Computed values

r2SCAN meta-GGA gives La6PSb5 (C2/m) a lattice constant a of 7.944 Å, a b lattice parameter of 13.75 Å and a unit-cell parameter c of 7.936 Å.
r2SCAN meta-GGA predicts that Sc4SiTe3 (I4/mmm) has a lattice constant a of 5.768 Å and a unit-cell parameter c of 11.73 Å.
r2SCAN meta-GGA gives Al substituting for Sn (site 1 of 3) in Ba2CuZn3Sn4 (C222) (1 in 12) a lattice constant a of 6.657 Å, a b lattice parameter of 6.619 Å, a unit-cell parameter c of 11.23 Å, an average bond length at the dopant site (4 nearest neighbors) of 2.706 Å and a relative change in volume per atom of -1.252 %.
HSE06 hybrid DFT gives barium titanium oxide (Amm2) a lattice constant a of 3.941 Å, a b lattice parameter of 5.709 Å and a unit-cell parameter c of 5.751 Å. Experiment gives it a = 3.99, b = 5.669, c = 5.682 Å (diffraction, on the paper's own axes).
r2SCAN meta-GGA predicts that Mn15VB16 (P1) has a lattice constant a of 5.913 Å, a b lattice parameter of 5.933 Å and a unit-cell parameter c of 7.971 Å.
r²SCAN+D3(BJ) gives In substituting for Ni in O1-NiO2 (P-3m1) (1 in 9) a lattice constant a of 2.835 Å, a unit-cell parameter c of 4.331 Å, an average bond length at the dopant site (6 nearest neighbors) of 2.095 Å and a relative change in volume per atom of 3.032 %.
r2SCAN meta-GGA predicts that a substitutional cobalt impurity at the chromium site in K2NaCrF6 (Fm-3m) (site fraction 1/4) has a lattice constant a of 8.236 Å, an average bond length at the dopant site (6 nearest neighbors) of 1.917 Å and a relative change in volume per atom of 0.054 %.
r2SCAN meta-GGA gives a substitutional hafnium impurity at the nickel site in B2 nickel monoaluminide (site fraction 1/16) a lattice constant a of 2.905 Å, an average bond length at the dopant site (8 nearest neighbors) of 2.686 Å and a relative change in volume per atom of 4.368 %.
r2SCAN meta-GGA gives Ga4Al2AsSb5 (P1) a lattice constant a of 6.061 Å, a b lattice parameter of 7.426 Å and a unit-cell parameter c of 8.595 Å.
r²SCAN+rVV10 predicts that a substitutional tantalum impurity at the antimony site (site 2 of 2) in hexagonal GST147 (site fraction 1/12) has a lattice constant a of 4.269 Å, a unit-cell parameter c of 23.77 Å, an average bond length at the dopant site (6 nearest neighbors) of 2.838 Å and a relative change in volume per atom of -0.559 %.
DFT (PBEsol) predicts that Ni5AuIn2 (I4/mmm) has a lattice constant a of 5.476 Å, a unit-cell parameter c of 7.144 Å, a crystallographic density D_x of 11.16 g/cm³, a nearest-neighbor distance averaged over all atoms of 2.634 Å and an average distance between In and its 12 nearest neighbours of 2.669 Å.
r2SCAN meta-GGA gives HfZrMoN3 (P-6m2) a lattice constant a of 3.048 Å and a unit-cell parameter c of 16.67 Å.